1. Re3Fe3Ga2 [Pmmm, orthorhombic]: MACE-MPA-0 (machine-learned potential) mean atomic volume 13.7 Å3/atom
2. KAsTe3 [Immm]: PBEsol mean atomic volume 33.3 Å3/atom
3. BaCa2GaO4F [I4/mcm, tetragonal], (001) biaxial strain, ε = -3%: PET-OMat-S (machine-learned potential) mean atomic volume 13.5 Å3/atom
4. Ba2YNbO6 [Fm-3m], +1% uniaxial strain along [111]: PBEsol mean atomic volume 14.9 Å3/atom [measured: unstrained Ba2YNbO6 (Fm-3m): volume 14.99 Å³/atom (diffraction)]
5. Co2BiSbO8 [Immm, orthorhombic]: MACE-MPA-0 (machine-learned potential) mean atomic volume 11.8 Å3/atom
6. RhTeBr [P3m1, trigonal]: rev-vdW-DF2 mean atomic volume 24.9 Å3/atom
7. willemite-II Si3N4, (001) biaxial strain, ε = +0.5%: PBEsol mean atomic volume 9.7 Å3/atom [measured: unstrained Si3N4 (P63/m): volume 10.39 Å³/atom (150 K, diffraction)]
8. TlCuSe [P63/mmc, hexagonal]: HSE06 mean atomic volume 24.3 Å3/atom
9. Cr8Pt [I4/mmm, tetragonal]: r²SCAN+rVV10 mean atomic volume 11.8 Å3/atom
10. β-Y2Si2O7 [C2/m], at 3 GPa: HSE06 mean atomic volume 12.8 Å3/atom [measured: Y2Si2O7 (C2/m) at ambient pressure: volume 12.91 Å³/atom (100 K, diffraction)]
11. Ta4VMn5 [P4/mmm, tetragonal], (001) biaxial strain, ε = +2%: PBEsol mean atomic volume 13.8 Å3/atom
12. TaGe2 [Pnma, orthorhombic]: r2SCAN mean atomic volume 16.8 Å3/atom [measured: TaGe2 (P6222): volume 15.79 Å³/atom (diffraction)]
13. BaCaSnBiO6 [F-43m, cubic]: OFR2 mean atomic volume 14.9 Å3/atom
14. PtI3 [P321, trigonal]: r2SCAN mean atomic volume 34.9 Å3/atom
15. Mn6NiBi2 [P-62m, hexagonal]: PBEsol mean atomic volume 16.2 Å3/atom
16. Zn2CrS4 [P1, triclinic]: rev-vdW-DF2 (remark: not the ground state) mean atomic volume 21.1 Å3/atom
17. ScBiTe [P4/nmm, tetragonal]: r2SCAN mean atomic volume 27.4 Å3/atom
18. TiCo3 [Fm-3m, cubic]: r2SCAN mean atomic volume 12.1 Å3/atom [measured: TiCo3 (Pm-3m): volume 11.38 Å³/atom (diffraction)]
19. tetragonal U3Si: r2SCAN mean atomic volume 18.9 Å3/atom [measured: volume 19.77 Å³/atom (diffraction)]
20. AgCuHgSnTe4 [I-4, tetragonal], -3% axial strain in the [100] direction: BEEF-vdW mean atomic volume 33.9 Å3/atom
21. SiSb3 [R-3m, rhombohedral]: SCAN+rVV10 mean atomic volume 27.0 Å3/atom
22. Pb7Bi2 [P-31m, trigonal], (0001) biaxial strain, ε = -2.4%: PET-OMAD-S (machine-learned potential) mean atomic volume 29.4 Å3/atom
23. Mg2In2S3Te2 [P-3m1]: rev-vdW-DF2 mean atomic volume 26.3 Å3/atom
24. Na2Zn3Cd5P2As4 [Fmm2, orthorhombic]: PBEsol mean atomic volume 22.2 Å3/atom
25. Al3Ga3Sb4As2 [P3m1, trigonal]: PET-OMat-S (machine-learned potential) mean atomic volume 27.9 Å3/atom
26. In2Al2PAs3 [Cmmm], at 8 GPa: PET-OMat-S (machine-learned potential) mean atomic volume 19.0 Å3/atom
27. CaAuGa [Pnma, orthorhombic]: SevenNet-l3i5 (machine-learned potential) mean atomic volume 21.9 Å3/atom [measured: volume 21.31 Å³/atom (diffraction)]
28. Ba4Pd4Li3AgZn4 [R3m, rhombohedral]: r2SCAN mean atomic volume 24.6 Å3/atom
29. Cd2SSe [R-3m, rhombohedral]: HSE06 mean atomic volume 21.6 Å3/atom
30. GaBN2 [P-6m2, hexagonal], under 2 GPa pressure: LDA (remark: doubtful: it relaxed to a cell whose proportions differ from the given one's by over 8%) mean atomic volume 11.4 Å3/atom
31. Sc4CSeS2 [P-1, triclinic], (001) biaxial strain, ε = -1.2%: HSE06 mean atomic volume 16.7 Å3/atom
32. Hf3C2N [P-3m1, trigonal]: r2SCAN mean atomic volume 12.2 Å3/atom